Simulation summary

1. Zr5Ru4Co (space group P4/mmm), under an applied pressure of 12 GPa: GGA-PBEsol volume 15.7 Å³/atom
2. Al3B2As5 (space group Imm2): PET-OMAD-S (machine-learned potential) volume 18.9 Å³/atom
3. Cd3Zn2Se4Te (space group R3m): r²SCAN volume 27.5 Å³/atom
4. Mo2Ga2C (space group P63/mmc), uniaxial strain ε = +1.6% along [0001]: optPBE-vdW volume 15.0 Å³/atom
5. B11 TiAu (space group P4/nmm): LDA volume 16.1 Å³/atom [observed: TiAu (Pm-3m): volume 17.23 Å³/atom (diffraction)]
6. NbW6Al (space group P4/mmm): GGA-PBEsol volume 15.8 Å³/atom
7. pyrochlore Lu2V2O7, under an applied pressure of 2 GPa: SevenNet-0 (machine-learned potential) volume 11.2 Å³/atom
8. Ti3VN4 (space group Cmmm), (001) in-plane biaxial strain of -2.25%: r²SCAN volume 9.0 Å³/atom
9. AgNiIn2 (space group P3m1): GGA-PBEsol volume 18.6 Å³/atom
10. CdSnCl6 (space group R-3): mBEEF volume 26.0 Å³/atom
11. La2Sc4Sb2S (space group Cm): GGA-PBEsol volume 25.2 Å³/atom
12. Ti4VGa3 (space group I4/mmm): GGA-PBEsol volume 15.0 Å³/atom
13. Sc2SbSe (space group R-3m), (11-20) in-plane biaxial strain of -1.2%: MACE-MPA-0 (machine-learned potential) volume 22.6 Å³/atom
14. Al6N2P3As (space group P3m1), (0001) in-plane biaxial strain of +1%: GGA-PBEsol volume 17.5 Å³/atom
15. ZrGeSiN4 (space group Imma), (001) in-plane biaxial strain of +0.5%: GGA-PBEsol volume 10.7 Å³/atom
16. K2TaCl6 (space group Fm-3m): GGA-PBEsol volume 25.7 Å³/atom [observed: volume 27.72 Å³/atom (293 K, diffraction)]
17. ilmenite-type MgGeO3 (space group R-3), -1.5% uniaxial strain along [1-100]: HSE06 volume 9.6 Å³/atom [observed: unstrained MgGeO3 (R-3): volume 9.67 Å³/atom (diffraction)]
18. Ga4Al2AsSb5 (space group C2), -0.5% biaxial strain in the (001) plane: GGA-PBEsol volume 27.5 Å³/atom
19. In5N3P2 (space group R3m): GGA-PBEsol volume 19.1 Å³/atom
20. HfTiAsP (space group P63mc): GGA-PBEsol volume 17.0 Å³/atom
21. AgCo3Al4 (space group P4/mmm): WC volume 12.5 Å³/atom
22. MoNi7 (space group P-6m2), (0001) in-plane biaxial strain of +0.5%: PET-OMat-S (machine-learned potential) volume 11.4 Å³/atom
23. Sc4Sb3Se (space group Cmmm): GGA-PBEsol volume 23.3 Å³/atom
24. Au3Cd2AsO6 (space group C2/m): r2SCAN+D3(BJ) volume 13.9 Å³/atom
25. hexagonal delafossite YCuO2: HSE06 volume 15.3 Å³/atom
26. InGaSc5Sb7 (space group R3m): PET-OMat-S (machine-learned potential) volume 35.4 Å³/atom
27. Ag3NbSeTe3 (space group R3m): HSE06 volume 33.1 Å³/atom
28. BeCu2SiS4 (space group I-4): r²SCAN volume 16.6 Å³/atom
29. PtF2 (space group Pa-3): PET-OMat-S (machine-learned potential) volume 13.5 Å³/atom
30. Ta2WN3 (space group P3): r²SCAN volume 11.3 Å³/atom
31. CuAu-type CuInS2, uniaxial strain ε = -1% along [110]: r²SCAN volume 21.2 Å³/atom [observed: unstrained CuInS2 (I-42d): volume 21.22 Å³/atom (diffraction)]
32. Ta3Ir4Ti (space group P4/mmm): r²SCAN volume 15.6 Å³/atom